DFT results

According to PBE0-1/3, Hg-site Zn (site 2 of 4) in Bi1 Cl5 Hg4 S2 (P2₁) (1 in 8) has a calculated largest gap near EF of 4.523 eV and a calculated occupied-unoccupied gap of 4.523 eV. As measured, undoped Bi1 Cl5 Hg4 S2 (P21) has a band gap of 2.52 eV (powder, diffuse reflectance). At the DFT-HSE06 level, a neutral Ba-on-Cd antisite in Ba2CdH6 (I4/mmm) (36-atom cell) shows a calculated largest gap near EF of 2.123 eV and a calculated occupied-unoccupied gap of 2.123 eV. At the PBEsol0+SOC level, Be1 Hg1 Te4 Zn2 (I-4) shows a calculated largest gap near EF of 2.451 eV and a calculated occupied-unoccupied gap of 2.451 eV. According to BLYP, a neutral B monovacancy (site 7 of 7) in As1 B7 P4 Sb2 (Cm) (42-atom cell) has a calculated largest gap near EF of 0.555 eV and a calculated occupied-unoccupied gap of 0.000 eV. According to DFT-HSE06, Cd-site Hg in Cd2 Mg1 O4 Zn1 (C2/m) (1 in 8) has a calculated largest gap near EF of 1.757 eV and a calculated occupied-unoccupied gap of 1.757 eV. At the GW (G0W0@r2SCAN) level, neutral Se on the Te site in Rb4 Se1 Te1 (R-3m) (24-atom cell) shows a calculated largest gap near EF of 3.126 eV and a calculated occupied-unoccupied gap of 3.126 eV. At the DFT-PBEsol level, Gd-site Cd (site 2 of 2) in gadolinium sesquioxide (Gd₂O₃) (Ia-3) (1 in 16) shows a calculated largest gap near EF of 2.779 eV and a calculated occupied-unoccupied gap of 0.000 eV. In the lab, undoped Gd2O3 (Ia-3) shows a band gap of 5.2 eV. According to DFT-HSE06, a neutral Si vacancy in Li2SiTeO6 (R3) (70-atom cell) has a calculated largest gap near EF of 2.483 eV, a calculated occupied-unoccupied gap of 0.572 eV, a total magnetization of the cell of 4 μB and a max. atomic spin moment ms of 0.641 μB.